Computed values

When rock-salt germanium selenide is calculated with DFT (PBEsol), the GH is 49.66 GPa, the polycrystalline Young's modulus (Hill) is 119.3 GPa, the single-crystal elastic constant C11 is 188.0 GPa, the single-crystal elastic constant C12 is 5.77 GPa, the single-crystal elastic constant C44 is 32.28 GPa and the Poisson's ratio (Hill) is 0.201. We ran PET-MAD-S 1.6 (machine-learned potential) on tetragonal BaAl₄ intermetallic in I4/mmm (-4.5% equibiaxial strain in (100), other strain components zero) and found that its ΔE vs. the undeformed cell is 44.94 meV/atom and its direction-averaged in-plane stress σip (positive for tension) is -7.555 GPa. We ran DFT (PBEsol) on tetragonal sodium scandium tungsten oxide (NaScW₂O₈) in I4̄ and found that its theoretical band gap is 3.2 eV. We ran SCAN on orthorhombic CaZn₂Cu₃ intermetallic in Cmmm (-3% axial strain in the [100] direction) (remark: doubtful: the k-mesh, or the interpolation on it, may be too coarse) and found that its density of states within about 0.2 eV of the Fermi energy is 0.448 states/eV per atom. We ran DFT (LDA) on B1 strontium sulfide and found that its theoretical band gap is 2.2 eV. As measured, it has a band gap of 4.32 eV (an indirect gap, at an unstated temperature). When tetragonal Zn₄GeSiO₈ in I4̄ (+2% strain along [110], no Poisson relaxation) is calculated with MACE-MPA-0+D3(BJ) (machine-learned potential), the ΔE vs. the undeformed cell is 2.634 meV/atom and the longitudinal stress in uniaxial tension (+) or compression (−) is 3.541 GPa. We ran DFT (LDA) on zinc-blende indium nitride and found that its cell volume per atom is 15 Å³ per atom. When InN (P63mc) is measured, the volume is 15.39 Å³/atom (diffraction). When monoclinic NaLiPd₆ intermetallic in C2/m (under biaxial strain of +2% in the (001) plane) is calculated with DFT (r2SCAN), the cell volume per atom is 15 Å³ per atom. When cubic lead iron bismuth oxide (Pb₂FeBiO₆) in Fm3̄m (pressure: 2.5 GPa) is calculated with DFT (PBEsol) (remark: not the ground state), the cell volume per atom is 13 Å³ per atom. When hexagonal manganese diboride (MnB₂) in P6/mmm (under biaxial strain of +0.75% in the (0001) plane) is calculated with AM05, the density of states within about 0.4 eV of the Fermi energy is 0.276 states/eV per atom and the max. atomic spin moment ms is 2.187 μ_B. In experiments on unstrained MnB2 (P6/mmm), the ordered moment is 2.6 μB (for Mn, 77 K). We ran DFT (PBEsol) on tetragonal magnesium zinc oxide (MgZnO₂) in P4/mmm (under biaxial strain of +1.5% in the (001) plane) and found that its ΔE vs. the undeformed cell is 3.489 meV/atom and its direction-averaged in-plane stress σip (positive for tension) is 3.979 GPa. We ran DFT (PBEsol) on orthorhombic BST50 (BaSrTi₂O₆) in Amm2 (under biaxial strain of +1% in the (010) plane) and found that its cell volume per atom is 12 Å³ per atom. When cubic copper(I) selenide in Fm3̄m is calculated with DFT (r2SCAN), the bulk modulus B0 is 93 GPa. We ran DFT (LDA) on monoclinic zirconium titanate (ZrTiO₄) in P2₁/m (pressure: 6 GPa) (remark: doubtful: the cell's symmetry or starting geometry may have kept it from a lower structure) and found that its directionally averaged hole effective mass (harmonic mean) is 1.931 mₑ. When zinc-blende SiSn (+2% strain along [111], no Poisson relaxation) is calculated with GW (G₀W₀@PBE), the theoretical band gap is 0.7 eV. When monoclinic zinc metagermanate (ZnGeO₃) in C2/c is calculated with HSE06@PBE, the theoretical band gap is 4.0 eV.